Cu2HfP2 (P-3m1): theory against experiment

Lattice constant c. Calculations give 6.068 Å with PBEsol and 6.134 Å with r2SCAN. Measurements give 6.16 Å (powder).

Lattice constant a. Calculations give 3.76 Å with PBEsol and 3.781 Å with r2SCAN. Measurements give 3.799 Å (powder).